AlIn₂NAs₂ in P3m1, #156, on the lattice of In2AlNSb2
functional: PET-MAD-S 1.6 (machine-learned potential)
remark: without LO-TO splitting
highest zone-center phonon: 616 cm⁻¹

Cu3N in Pm-3m
functional: CAM-B3LYP
volume: 14.1 Å³ per atom
observed: volume 13.87 Å³/atom (diffraction)

NbIrTiAl in F-43m
functional: GGA-PBEsol
remark: not the ground state
volume: 15.4 Å³ per atom

Au2Ni3Sn2 in R-3m
functional: GGA-PBEsol
volume: 15.4 Å³ per atom

GeS₂ (germanium disulfide) in I4̄2d, #122, -2.4% uniaxial strain along [110]
functional: r²SCAN
mean transverse strain: 0.574 %

BaMgPd₂Cd₂ intermetallic in P3̄m1, #164
functional: r²SCAN
density: 6.854 g/cm³
mean distance to the nearest neighbour: 2.912 Å
lattice constant a: 4.680 Å
lattice constant c: 7.655 Å
mean distance from the Cd site to its 7 nearest neighbours: 2.855 Å

Sc₂LaNO₂ in P3̄m1, #164
functional: MACE-MPA-0 (machine-learned potential)
shear modulus (Hill average): 103.9 GPa
Young's modulus (Hill average): 258.7 GPa
elastic constant C11: 304.4 GPa
elastic constant C12: 90.71 GPa
elastic constant C13: 101.3 GPa
elastic constant C33: 330.0 GPa

Ga2AlP2Sb in I-4m2
functional: evGW0@r²SCAN
calculated band gap: 1.48 eV

Ba8Ge2AsP in I4/mmm
functional: SCAN
density of states within about 0.4 eV of the Fermi level: 0.523 states/eV per atom

LaAgTe in P4/nmm, +1.5% uniaxial strain along [100]
functional: vdW-DF2
calculated band gap: 0.00 eV

SrTiPt₂Ga intermetallic in I4̄m2, #119
functional: rVV10
remark: doubtful: it includes the strain energy of another functional's geometry
formation energy: -0.79 eV per atom

LuRu2Ga2B in P4/mmm
functional: SevenNet-l3i5 (machine-learned potential)
formation energy: -0.55 eV per atom